Computed values

## barium calcium fluoride BaCa$_{2}$F$_{6}$ [No. 12]
PBE results
volume: 16.1 Å³ per atom

## magnesium zinc telluride MgZnTe$_{2}$ [No. 156]
PET-MAD-S 1.6 (machine-learned potential) results
volume: 31.1 Å³ per atom

## Sc2SbAsSe4Te2 [Pm]
PBE+D3(BJ) results
volume: 25.2 Å³ per atom

## ZrTiSi2 [Pmn21]
PBE results
volume: 16.4 Å³ per atom

## Ta3NbAs3P [C2]
PBE results
volume: 17.2 Å³ per atom

## barium rhenium oxide BaReO$_{3}$ [No. 194]
PBEsol results
volume: 14.7 Å³ per atom

## mercury telluride HgTe [No. 216]
PBE+D3(BJ) results
volume: 35.3 Å³ per atom
expt.: volume = 34.01 Å³/atom (diffraction)

## Sn$_{3}$GeS$_{5}$Se$_{3}$ [No. 1]
SevenNet-l3i5 (machine-learned potential) results
volume: 25.0 Å³ per atom

## Fe$_{5}$Co intermetallic [No. 65]
PET-OMat-S (machine-learned potential) results
volume: 11.5 Å³ per atom

## In$_{2}$Ga$_{2}$P$_{3}$Bi [No. 8]
MACE-MPA-0 (machine-learned potential) results
volume: 26.4 Å³ per atom

## BaSrHfTiO$_{6}$ [No. 47]
PBEsol results
volume: 13.1 Å³ per atom

## HfZrGe$_{2}$O$_{8}$ [No. 82]
MACE-MPA-0 (machine-learned potential) results
volume: 10.7 Å³ per atom